Computed values

W2Mo3, (110) film, about 9 Å thick, with Nb for the outermost Mo; PBEsol; electron work function 4.71 eV
hexagonal Y3Pt2AgIn3 (10-10) surface (P-62m, #189), 6.7 Å film; PBEsol; calculated band gap E_g 0.00 eV
orthorhombic Ni3Sn2Sb (Cmcm, #63); PBEsol+DMFT; maximum dynamically screened moment of a d shell in the paramagnetic state 0.052 μ_B; largest instantaneous d-shell moment m_inst 0.969 μ_B; quasiparticle mass renormalisation 1.226
Hf4SSe6Te (Cm); optB88-vdW; calculated minimum direct band gap 0.312 eV
rhombohedral ordered Cd0.8Zn0.2O (11-20) surface (R3m, #160), 3.5 Å film; HISS; calculated band gap E_g 2.98 eV; vs measured: Cd0.8Zn0.2O (alloy, Fm-3m): optical gap = 2.52 eV (film, Optical gap)
Ca7PbO4Po4 (I-42m); HSE06; mean atomic volume 24.6 Å^3/atom
monoclinic Mg3Ga2GeO8 (Cm, #8), neutral Mg_Ga (site 2 of 2), 28-atom cell; r2SCAN+rVV10 (remark: doubtful); calculated maximum bandgap in the neighbourhood of the Fermi energy 2.457 eV
tetragonal MgZn2Se3 (100) surface (I-4m2, #119), 4.0 Å film; r²SCAN; E_vac − E_CBM 3.20 eV